* MnFeSi [Pnma]: DFT-r2SCAN energy of formation -0.35 eV per atom
* MgHgSn2P4 [I-4]: r²SCAN+rVV10 density 4.88 g/cm³, energy above competing phases 43 meV/atom, cohesive energy 3.16 eV/atom
* DyCu4Ag [F-43m]: DFT-r2SCAN density 9.87 g/cm³, energy above competing phases -43 meV/atom, states at Fermi level 0.55 per eV per atom
* MnNi$_6$Zn [Fm$\bar{3}$m, cubic]: DFT-r2SCAN energy of formation -0.14 eV per atom
* Cs$_2$PdBi$_2$ [Cmcm, orthorhombic]: DFT-HSE06 calculated band gap 1.02 eV
* kesterite Cu$_2$BeSnSe$_4$, C$_\text{i}$: the study of a defect (r²SCAN, against HSE06's band edges) defect's formation energy in mid-gap, under the growth that favours it 4.21 eV, interstitial's formation energy in mid-gap, from its element 4.21 eV
* HfCo$_3$ [Pm$\bar{3}$m, cubic]: DFT-r2SCAN density 11.61 g/cm³, energy above competing phases 156 meV/atom, cohesive energy 5.22 eV/atom, states at Fermi level 1.04 per eV per atom
* Zr$_3$Sn [Pm$\bar{3}$m, cubic]: DFT-r2SCAN mean surface energy of the equilibrium shape 1.516 J/m², flatness of the equilibrium shape 1, elongation of the equilibrium shape 1, sphericity of the equilibrium shape 0.94, formation energy of a 5 nm particle -0.124 eV per atom
* CaPtCd [Pnma]: r²SCAN+rVV10 bulk modulus 81 GPa
* SrBi$_6$V$_4$O$_{20}$ [P$\bar{1}$, triclinic]: r²SCAN+U bulk modulus 50 GPa
* PbO [P4/nmm, tetragonal]: r²SCAN+U net moment 0.00 μB per atom
* TbAsO$_4$ [I4$_1$/amd, tetragonal]: DFT-r2SCAN energy of formation -2.64 eV per atom
* MgCd$_2$Te$_3$ [I$\bar{4}$m2, tetragonal]: G0W0 with spin-orbit coupling calculated band gap 2.19 eV
* Ba$_3$Bi$_2$MgO$_9$ [P6$_3$/mmc, hexagonal], (11$\bar{2}$2) slab: r²SCAN+rVV10 surface energy 1.20 J/m²
* Sr$_2$SeBr$_2$ [P$\bar{3}$m1, trigonal], F$_\text{Se}$: the study of a defect in HSE06 (with r²SCAN+rVV10's lattice and size correction) defect's donor level by HSE06, below the conduction-band bottom 0.94 eV, defect's acceptor level by HSE06, above the valence-band top 4.22 eV, defect's deepest level by HSE06, from the nearer band edge 0.94 eV
* K$_2$AgP [Cmcm, orthorhombic]: DFT-HSE06 calculated least direct gap 1.95 eV
* Fe$_2$Si [P$\bar{3}$m1, trigonal]: DFT-r2SCAN density 7.35 g/cm³, energy above competing phases 28 meV/atom, cohesive energy 4.87 eV/atom, states at Fermi level 0.27 per eV per atom [lab value: Fe2Si (phase not stated): density 7 g/cm³]
* ThFeCo$_4$ [P$\bar{6}$m2, hexagonal]: DFT-r2SCAN net moment 1.39 μB per atom
* Ba$_2$ZnGa [P2$_1$/m, monoclinic], (10$\bar{2}$) slab: DFT-r2SCAN work function 2.34 eV
* Ag$_2$ZnSiTe$_4$ [I$\bar{4}$, tetragonal], gap: HSE06, wavelength: 589, thickness: 500: r²SCAN with independent particles and HSE06's gap, where absorption reaches 1 per μm photon energy at which absorption reaches 1 per μm 1.72 eV
* orthorhombic CaCl$_2$ [Pnnm, orthorhombic]: DFT-HSE06 calculated band gap 7.03 eV [lab value: band gap 10.5 eV (single crystal, XPS and quantum yield)]
* LaSi$_3$N$_5$ [P2$_1$2$_1$2$_1$, orthorhombic]: DFT-r2SCAN calculated band gap 3.70 eV [lab value: optical gap 4.5 eV (as the onset of absorption, at an unstated temperature, by diffuse reflectance)]
* NdFe5Ga7 [Imm2]: DFT-r2SCAN elongation of the equilibrium shape 1.025, flatness of the equilibrium shape 1.03, share of the equilibrium shape on its main form of face 18 %, mean surface energy of the equilibrium shape 1.42 J/m², formation energy of a 5 nm particle -0.088 eV per atom, sphericity of the equilibrium shape 0.95
* Rb$_2$SbBr$_5$ [I4mm, tetragonal], (112) slab: r²SCAN+rVV10 surface energy 0.16 J/m²